Simulation summary

## SnTiCa<sub>2</sub>O<sub>6</sub> (P4/mmm)
PBE0 results
theoretical E<sub>gap</sub>: 4.09 eV

## Mo2SSe3 (P-3m1), +0.75% biaxial strain in the (0001) plane
GFN1-xTB (tight binding) results
remark: doubtful: it relaxed to a cell whose proportions differ from the given one's by over 8%
theoretical E<sub>gap</sub>: 0.74 eV

## zinc-blende gallium monoarsenide
HSE06 hybrid DFT results
theoretical E<sub>gap</sub>: 1.02 eV
observed: band gap = 1.43 eV (zincblende)

## Cd4S3Se (Amm2)
AM05 results
theoretical E<sub>gap</sub>: 1.01 eV

## Janus SnSSe (P3m1), -0.8% biaxial strain in the (0001) plane
HSE06@PBE results
theoretical E<sub>gap</sub>: 1.41 eV
observed: SnSSe (alloy, P-3m1): band gap = 1.59 eV (nanostructure, diffuse reflectance)

## BiLa<sub>2</sub>Sb<sub>3</sub> (Aem2), (001) biaxial strain, ε = -2%
DFT (PBEsol) results
theoretical E<sub>gap</sub>: 0.00 eV

## Ti2CH (R-3m)
DFT (PBEsol) results
theoretical E<sub>gap</sub>: 0.00 eV

## AlSc<sub>2</sub>YN<sub>4</sub> (P1)
PBE0 results
theoretical E<sub>gap</sub>: 2.26 eV